DFT results

compound; symmetry; system; theory; remark; result; expt.
tetragonal Na2AlGaS4; I-4, tetragonal; -; PET-OMat-S (machine-learned potential); -; "elastic stiffness constant C44 23.60 GPa; Voigt-Reuss-Hill Poisson ratio ν_VRH 0.335; longitudinal wave speed cL in a polycrystal 4.728 km s⁻¹; isotropic aggregate VS 2.353 km s⁻¹; Debye temperature ΘD from the average sound velocity 274.8 K"; -
rhombohedral InFeNAs; R3m, rhombohedral; -; LDA; -; "near-Fermi-level density of states (DOS, window half-width ≈ 0.2 eV) 0.713 states/eV per atom; maximum atom-resolved spin moment 1.166 μB"; -
NiPtGe; F-43m; -; WC; -; "near-Fermi-level density of states (DOS, window half-width ≈ 0.2 eV) 0.576 states/eV per atom; mean Fermi velocity ⟨vF⟩ 5.073 10⁵ m/s"; -
tetragonal ScPt2Sn; P4/mmm, tetragonal; -; AM05; -; "near-Fermi-level density of states (DOS, window half-width ≈ 0.2 eV) 0.496 states/eV per atom; mean Fermi velocity ⟨vF⟩ 5.228 10⁵ m/s"; -
rhombohedral Mg2Zn3S4Te; R3m, rhombohedral; under biaxial strain of +0.75% in the (0001) plane; r²SCAN; -; calculated direct band gap 0.755 eV; -
cubic CrSn4; Im-3m, cubic; -; r²SCAN; -; "near-Fermi-level density of states (DOS, window half-width ≈ 0.2 eV) 0.491 states/eV per atom; spin polarization around the Fermi energy 44.80 %; maximum atom-resolved spin moment 3.216 μB"; -
orthorhombic Ti3TaNb2W3Al3; Imm2, orthorhombic; under biaxial strain of +1% in the (001) plane; PET-OMat-S+D3(BJ) (machine-learned potential); -; mean atomic volume 16.1 Å^3/atom; -
monoclinic Mg3PCl3; Pm, monoclinic; -; r²SCAN; -; static dielectric constant 5.6; -
trigonal Sc6O; P-31m, trigonal; -; GGA-PBEsol; -; "elastic stiffness constant C33 134.0 GPa; elastic stiffness constant C44 39.84 GPa; Voigt-Reuss-Hill Poisson ratio ν_VRH 0.254; longitudinal wave speed cL in a polycrystal 6.167 km s⁻¹; isotropic aggregate VS 3.541 km s⁻¹; Debye temperature ΘD from the average sound velocity 430.4 K"; -
trigonal VTaCSe2; P3m1, trigonal; -; HSE06+D3(BJ); -; mean atomic volume 14.9 Å^3/atom; -
orthorhombic Hf3NbC4; Pmmm, orthorhombic; -; GGA-PBEsol; -; mean atomic volume 11.9 Å^3/atom; -
TaWRu4Ag2; C2/m; -; PET-MAD-S 1.6 (machine-learned potential); -; bulk modulus B0 239 GPa; -
tetragonal Au2AgIn; I-4m2, tetragonal; -; WC; -; "near-Fermi-level density of states (DOS, window half-width ≈ 0.2 eV) 0.290 states/eV per atom; mean Fermi velocity ⟨vF⟩ 11.21 10⁵ m/s"; -
tetragonal SiGe3O8; P-4, tetragonal; -; GGA-PBEsol; -; minimum optical phonon frequency ω_min at the Γ point (imaginary modes negative) 40.78 1/cm; -
tetragonal Ti5WIn2; I4/mmm, tetragonal; -; PET-OMat-S (machine-learned potential); -; bulk modulus B0 110 GPa; -
Mg2SnZnO4; Pmm2; -; vdW-DF-cx; -; mean atomic volume 12.1 Å^3/atom; -
C15 TiCr2; -; -; HSE12; -; minimum optical phonon frequency ω_min at the Γ point (imaginary modes negative) 247.3 1/cm; -
trigonal RaCd2Sb2; P-3m1, trigonal; P = 6 GPa; PET-MAD-S 1.6 (machine-learned potential); -; minimum optical phonon frequency ω_min at the Γ point (imaginary modes negative) 44.92 1/cm; -
hexagonal Y2InN; P6_3/mmc, hexagonal; -; PET-OMat-S (machine-learned potential); without LO-TO splitting; ω_max(Γ) 374 1/cm; -
rhombohedral CaNi2Cd; R-3m, rhombohedral; -; MACE-MPA-0 (machine-learned potential); without LO-TO splitting; ω_max(Γ) 215 1/cm; -
rhombohedral HgBe3S3Se; R3m, rhombohedral; +2% uniaxial deformation along [11-20]; vdW-DF2; -; mean atomic volume 19.1 Å^3/atom; -
monoclinic Ge4F4I3Br; Cm, monoclinic; -; HSE; -; calculated electronic band gap 3.26 eV; -
hexagonal YTiPt4Al2; P-6m2, hexagonal; -; GGA-PBEsol; -; ρ(300 K) 33.2 μΩ-cm; -
Ta2GeSi3; Cm; on the lattice of W2GeSi3; r2SCAN+SOC; -; near-Fermi-level density of states (DOS, window half-width ≈ 0.2 eV) 0.243 states/eV per atom; -
InBiO3; R-3; at 2 GPa; r2SCANh; -; calculated direct band gap 2.869 eV; -
monoclinic Cs3KAuI2Cl; Pm, monoclinic; -; r2SCAN+D4; -; "minimum optical phonon frequency ω_min at the Γ point (imaginary modes negative) 21.52 1/cm; average high-frequency dielectric constant 2.844; mean long-wavelength refractive index 1.686"; -
cubic Mg3CdTe4; P-43m, cubic; -0.5% uniaxial deformation along [111]; WC; -; mean atomic volume 34.0 Å^3/atom; -
orthorhombic Ba4ZrSnO8; Cmmm, orthorhombic; -; r²SCAN; doubtful; hole conductivity effective mass (directional harmonic mean) 1.978 mₑ; -
Ca2Rh3Sb; R-3m; -; PET-OMAD-S (machine-learned potential); -; minimum optical phonon frequency ω_min at the Γ point (imaginary modes negative) 82.24 1/cm; -
triclinic Sr2TlInBrCl5; P1, triclinic; -; GGA-PBEsol; doubtful: two programs disagree under PBEsol; hole conductivity effective mass (directional harmonic mean) 3.994 mₑ; -
tetragonal MgLu2Zn; P4/mmm, tetragonal; -; r²SCAN; -; mean atomic volume 23.2 Å^3/atom; -
tetragonal LaMnGe; P4/nmm, tetragonal; -; GGA-PBEsol; -; "unit cell dimension a 4.057 Å; c-axis lattice parameter 7.448 Å; mass per unit volume 7.219 g/cm³; average nearest-neighbor distance 2.658 Å"; a = 4.254 Å